DFT results

SnSiO4 [Cmmm], lattice parameters set to TiSiO4 values / GW (G0W0@PBEsol) / calculated lowest direct band-gap energy E_dir 5.022 eV
MgZn3O4 [Cm], biaxially strained by +1.2% in the (100) plane / DFT-LDA / calculated lowest direct band-gap energy E_dir 1.290 eV [lab value: Mg0.25Zn0.75O (alloy, wurtzite, P63mc): band gap 3.8 eV (film, 300 K, optical absorption)]
Mg3Zn5S8 [Pm] / HSE06@PBE / calculated lowest direct band-gap energy E_dir 3.544 eV
MgZnCl4 [C2/m], +1.6% biaxial (100) strain at constant perpendicular cell length / r2SCAN+D4 / calculated lowest direct band-gap energy E_dir 5.035 eV
Zr2HfO6 [I4/mmm], at a pressure of 6 GPa / vdW-DF-cx / calculated lowest direct band-gap energy E_dir 3.606 eV
SnO, sheet / HSE / calculated lowest direct band-gap energy E_dir 3.604 eV
GeTiO4 [P21] / r²SCAN / calculated lowest direct band-gap energy E_dir 4.496 eV
HfGe2SiO8 [Pm] / PBE0@PBE / calculated lowest direct band-gap energy E_dir 4.462 eV
Na3PS4 [I-43m], +4.5% uniaxial strain along [111], other dimensions held / HSE06@PBE / calculated lowest direct band-gap energy E_dir 3.356 eV [lab value: unstrained Na3PS4 (P-421c): band gap 4.05 eV (powder, UV-vis diffuse reflectance)]
Ge2ZrSiO6 [Pmm2] / mBJ / calculated lowest direct band-gap energy E_dir 3.254 eV
InGa2Al3N6 [P3m1] / PBE0 / calculated lowest direct band-gap energy E_dir 3.123 eV
Ag2CeAs2 [P-3m1], biaxially strained by -1.5% in the (10-10) plane / TASK / calculated lowest direct band-gap energy E_dir 0.679 eV